Formula	Symmetry	Case	Functional	Remark	Result	experiment
monoclinic lutetium disilicate (Lu2Si2O7)	C2/m	-	r2SCAN	-	lattice thermal conductivity along the most conductive direction at room temperature (BTE, r2SCAN) 11.34 W/m·K	-
B2 MnRh	-	-	r²SCAN, from the optical spectrum	-	intraband plasma energy ħω_p 3.85 eV	-
rhombohedral MgNi4O8	R3m	double counting: following, bands: r2scan, kelvin: 600, wavelength: 633	r²SCAN+DMFT at 600 K with no U on the anions	as a metal, which may be false	Eg (paramagnetic, DMFT optics) 0.0 eV; reflectivity at 633 nm (DMFT) 34 %; α(633 nm) from DMFT 17.6 per μm; DMFT optical spectral weight below 0.5 eV relative to band theory 29 %; solar absorptance αs of the smooth metallic surface (DMFT) 70 %; DMFT luminous transmittance of a 10 nm thick metallic film 41 %	-
hexagonal GeMnNb	P-62m	-	r2SCAN	-	heat of formation -0.43 eV/atom	-
rhombohedral Au2Na6Zn	R-3m	-	r2SCAN	-	calculated energy gap 0.00 eV	-
triclinic Mo12Na2O48Zn11	P1	-	HSE06	-	mean atomic volume 14.7 Å^3/atom	-
rhombohedral AsSb3Te6	R3m	-	r²SCAN+D4	-	magnetic moment 0.00 μ_B/atom	-
trigonal Bi4GeTe7	P-3m1	-	HSE06	without spin-orbit coupling	calculated energy gap 1.01 eV	band gap = 0.22 eV (0 K, intrinsic conductivity against temperature)
hexagonal CPdTi2	P6_3/mmc	-	r2SCAN	-	minimum over directions of the phonon-limited resistivity ρ at room temperature (r2SCAN, with SOC correction if any) 39.11 uOhm cm	-
hexagonal AsKSn	P6_3mc	-	HSE06	-	calculated Eg (direct) 0.92 eV	-
monoclinic barium metasilicate (BaSiO3)	C2/c	-	AMSET (on r²SCAN's bands)	-	electron mobility in the photodiode 20.9 cm² V⁻¹ s⁻¹; mobility μp of holes in the photodiode material 0.5 cm² V⁻¹ s⁻¹	-
cubic ordered In0.75Ga0.25Sb(111) surface	P-43m	-	r²SCAN+rVV10	-	surface energy per unit area 0.45 J/m^2	-